formula & symmetry & case & theory & remark & result & experiment \\
\hline
ThSi2-type barium digermanide & - & - & PET-OMat-S (machine-learned potential) & - & atomic volume 28.7 Å^3/atom & volume 27.93 Å³/atom (diffraction) \\
(0001) CaMg2Sb2 surface & P-3m1 & 7.5 Å thick & PBE+D3(BJ) & - & conduction band minimum below the vacuum level 2.50 eV & - \\
TaWMo & Fmm2 & - & DFT (LDA) & - & average DOS within approximately ±0.2 eV of the Fermi level 0.463 states/eV per atom; average Fermi velocity 8.142 10⁵ m/s & - \\
(11-20) TiHfCN surface & R3m & 6.3 Å thick & DFT (PBEsol) & - & average DOS within approximately ±0.2 eV of the Fermi level 0.414 states/eV per atom & - \\
lautite (CuAsS) & - & - & DFT (PBEsol) & - & average DOS within approximately ±0.4 eV of the Fermi level 0.105 states/eV per atom & - \\
Li2ZrRh4Bi & R-3m & substitutional Ag impurity at the Rh site (14-fold site), with 25% silver & DFT (PBE) & - & average DOS within approximately ±0.4 eV of the Fermi level 0.439 states/eV per atom & - \\
ordered Al0.5Ga0.5P0.5As0.5 & I212121 & - & DFT (PBE) & - & formation energy from the elements -0.46 eV/atom & - \\
LiSc & P4/nmm & (100) surface, 6.4 Å film & DFT (PBEsol) & - & mean nearest-neighbor separation 3.001 Å; height difference between the highest and lowest nuclei in the film 6.264 Å; shortest interatomic distance 2.915 Å & - \\
SiH & P-3m1 & ultrathin sheet, 4-layer & HSE06@PBE & - & computed minimum direct energy gap 2.922 eV & - \\
ordered Al0.75Ga0.25N & P-43m & - & DFT (r2SCAN) & - & direction-averaged optical dielectric constant 4.526 & - \\
(110) RuGe surface & Pm-3m & 12.7 Å thick & DFT (r2SCAN) & - & computed VBM–CBM gap 0.00 eV & bulk RuGe (B20 cubic, P213): band gap 0.15 eV (ceramic, electrical resistivity) \\
YScPt2Bi2 & P-4m2 & substitutional Sb impurity at the Bi site (site 2 of 2), 1/8 substitution & DFT (r2SCAN) & - & substitutional energy -0.70 eV & - \\
PdNiSi & P-62m & - & r2SCAN+rVV10 & doubtful: it includes the strain energy of another functional's geometry & formation energy from the elements -0.63 eV/atom & - \\
Ge2Si5 & Imm2 & - & DFT (PBEsol) & - & length of lattice vector a 3.889 Å; cell parameter along the b axis 3.891 Å; unit-cell parameter c 38.37 Å & - \\
(11-20) WC-type niobium nitride surface & - & 10.2 Å thick & optB88-vdW & doubtful: it includes the strain energy of another functional's geometry & surface energy γ 3.24 J/m² & - \\
NbWSe4 & P-6m2 & neutral Nb-on-W antisite, 24-atom cell, from the pure elements & DFT (PBE) & doubtful: it includes the strain energy of another functional's geometry & formation energy -0.82 eV & - \\